{"compound": "RuCoAg2Al6", "space_group": "P3m1", "system": "-3.6% equibiaxial strain in (10-10)", "method": "HSEsol+SOC", "volume [Å³ per atom]": 14.8}
{"compound": "SrCu2O2", "space_group": "I41/amd", "method": "rigid-ion Morse (force field)", "remark": "doubtful: it relaxed to a cell whose proportions differ from the given one's by over 8%", "volume [Å³ per atom]": 13.7}
{"compound": "Ta3Pb", "space_group": "I-42m", "system": "-1.5% equibiaxial strain in (110)", "method": "SevenNet-l3i5 (machine-learned potential)", "volume [Å³ per atom]": 19.9}
{"compound": "AgGaSe2 (silver gallium selenide)", "space_group": "R-3m", "method": "PET-OMat-S (machine-learned potential)", "volume [Å³ per atom]": 25.0, "experimental value": "AgGaSe2 (I-42d): volume = 24.26 Å³/atom (diffraction)"}
{"compound": "W", "space_group": "I4/mmm", "method": "r2SCAN", "volume [Å³ per atom]": 16.3, "experimental value": "W (Im-3m): volume = 15.85 Å³/atom (298 K, diffraction)"}
{"compound": "B2 CoGa", "space_group": "Pm-3m", "system": "P = 5 GPa", "method": "r2SCAN", "volume [Å³ per atom]": 11.2, "experimental value": "CoGa (Pm-3m) at ambient pressure: volume = 11.98 Å³/atom (diffraction)"}
{"compound": "orthorhombic bismuth selenide", "space_group": "Pnma", "method": "GFN1-xTB (tight binding)", "remark": "doubtful: it relaxed to a cell whose proportions differ from the given one's by over 8%", "volume [Å³ per atom]": 25.2, "experimental value": "volume = 28.11 Å³/atom (diffraction)"}
{"compound": "HfTiTl4Al6", "space_group": "Pmm2", "method": "r2SCAN", "volume [Å³ per atom]": 20.7}
{"compound": "Au3PO4", "space_group": "I-42m", "method": "SevenNet-0 (machine-learned potential)", "volume [Å³ per atom]": 15.6}
{"compound": "SbAgSe2", "space_group": "R-3m", "method": "LAK", "volume [Å³ per atom]": 25.8}
{"compound": "RbAuTeSe2", "space_group": "C2/c", "method": "HSE12", "volume [Å³ per atom]": 34.8}
{"compound": "HfNb2MoS8", "space_group": "Imm2", "method": "rev-vdW-DF2", "volume [Å³ per atom]": 19.5}
{"compound": "Ni7Cu2", "space_group": "C2/m", "method": "PBEsol", "volume [Å³ per atom]": 10.6}
{"compound": "Ta2Nb2Cr6CoNi", "space_group": "P2/m", "method": "r2SCAN", "volume [Å³ per atom]": 13.4}
{"compound": "NbW6Mo", "space_group": "P4/mmm", "method": "r2SCAN", "volume [Å³ per atom]": 16.1}
{"compound": "WZrSTe3", "space_group": "P3m1", "method": "rev-vdW-DF2", "volume [Å³ per atom]": 26.2}